Computed values

r²SCAN gives hexagonal TaVC2 in P-6, hexagonal (at the lattice parameters of TaNbC2) a density of states within about 0.4 eV of the Fermi level of 0.502 states/eV per atom. PET-OMat-S (machine-learned potential) predicts that anatase (titanium dioxide) (+3% [100]/[001] shear strain) has an energy relative to the unstrained cell of 1.450 meV/atom and a shear stress of 1.310 GPa. PBEsol predicts that orthorhombic ordered Ge0.25Si0.75 in Imm2, orthorhombic (+1.5% equibiaxial strain in (010), other strain components zero) has an energy relative to the unstrained cell of 6.299 meV/atom and a mean in-plane stress, positive in tension of 3.165 GPa. PET-OMAD-S (machine-learned potential) gives orthorhombic ordered Ta0.5Nb0.5C in Pmm2, orthorhombic a volume of 11 Å³ per atom. PBEsol gives orthorhombic SnPbZr2O6 in Pmm2, orthorhombic a mean electron effective mass of 0.35 electron masses. In the lab, Fe3PO7 (R3m) shows a volume of 11.54 Å³/atom (diffraction). PBEsol gives grattarolaite (Fe3PO7) in R3m (remark: not the ground state) a volume of 12 Å³ per atom. PBE predicts that orthorhombic NbReCo2P2 in Pmn2_1, orthorhombic (remark: doubtful: the average over energy may be far from the value at the Fermi level itself, and can even change the other way) has a density of states within about 0.4 eV of the Fermi level of 0.704 states/eV per atom. PET-OMAD-S (machine-learned potential) gives trigonal In2GaN3 in P-3m1, trigonal (biaxial ε∥ = +2.25%, (10-10) plane) (remark: without LO-TO splitting) a highest zone-center phonon frequency of 523 cm⁻¹. PBE gives hexagonal PdCu3InBi in P-6m2, hexagonal a volume of 18 Å³ per atom. PBE predicts that tetragonal MoAl2 in I4/mmm, tetragonal has a density of states within about 0.2 eV of the Fermi level of 0.942 states/eV per atom and a mean Fermi velocity of 3.022 10⁵ m/s. PBEsol predicts that monoclinic Ir2PtNiAl4 in Pm, monoclinic has a volume of 14 Å³ per atom. r²SCAN gives rhombohedral Ni4AgCuSn2 in R-3m, rhombohedral a density of states within about 0.2 eV of the Fermi level of 0.527 states/eV per atom.